Computed values

## luzonite-type InGa3P4 in P-43m
PBEsol results
lowest optical phonon at the zone centre (negative if imaginary): 78.63 cm⁻¹
birefringence (extraordinary less ordinary index): 0.000

## intermetallic Fe2Co3Ni in P3m1, +3% biaxial strain in the (11-20) plane
MACE-MPA-0 (machine-learned potential) results
energy relative to the unstrained cell: 19.62 meV/atom
mean in-plane stress, positive in tension: 9.024 GPa

## manganese platinum oxide Mn3PtO in P-4m2, on the lattice of Mn3PtN
r2SCAN results
calculated band gap: 0.00 eV

## W in I4/mmm
r2SCAN results
volume: 16.1 Å³ per atom
measured: W (Im-3m): volume = 15.85 Å³/atom (diffraction)

## europium zinc germanide EuZn2Ge2 in I4/mmm
PBE results
volume: 20.0 Å³ per atom

## intermetallic PdIn in Pm-3m, -1.5% uniaxial strain along [001]
PBEsol results
density of states within about 0.2 eV of the Fermi level: 0.351 states/eV per atom
mean Fermi velocity: 10.36 10⁵ m/s
energy relative to the unstrained cell: 0.591 meV/atom
uniaxial stress, positive in tension: -0.670 GPa

## CaPbHfTiO6 in I-4, +2% biaxial strain in the (110) plane
PBE results
lattice constant c: 8.307 Å
density: 7.171 g/cm³
mean distance to the nearest neighbour: 2.080 Å
shortest distance from O to its first shell of neighbours: 1.928 Å
longest distance from O to its first shell of neighbours: 2.215 Å
strain normal to the (110) plane: -1.370 %

## intermetallic RuIrCo in Imm2
PBE results
density of states within about 0.2 eV of the Fermi level: 1.141 states/eV per atom
mean Fermi velocity: 3.810 10⁵ m/s
spin polarisation near the Fermi level: -19.42 %
largest spin moment on one atom: 0.949 μB

## Ge2STe in Cm, -1.2% uniaxial strain along [100]
rev-vdW-DF2 results
remark: doubtful
mean electron mass: 0.18 electron masses

## WN (tungsten mononitride) in P63mc
PBE results
volume: 11.9 Å³ per atom
measured: WN (P-6m2): volume = 10.23 Å³/atom (diffraction)

## SnSSe in P-3m1, at 2 GPa
LDA results
volume: 21.9 Å³ per atom

## BAl3As4 in Amm2, +3% biaxial strain in the (100) plane, other dimensions held
GFN1-xTB (tight binding) results
energy relative to the unstrained cell: 19.43 meV/atom
mean in-plane stress, positive in tension: 4.904 GPa

## Si2CGe in P3m1, +3% biaxial strain in the (0001) plane
PBEsol results
density of states within about 0.2 eV of the Fermi level: 0.123 states/eV per atom
energy relative to the unstrained cell: 18.04 meV/atom
mean in-plane stress, positive in tension: 6.188 GPa

## beta-germanium nitride
LDA results
mean electron mass: 0.27 electron masses

## wurtzite indium nitride in P63mc
r²SCAN+D3(BJ) results
remark: doubtful: it includes the strain energy of another functional's geometry
energy of formation: -0.13 eV per atom
measured: formation enthalpy = -4.2 kcal/mol (298 K)

## In3AlN3P in Pm
PBEsol results
volume: 16.1 Å³ per atom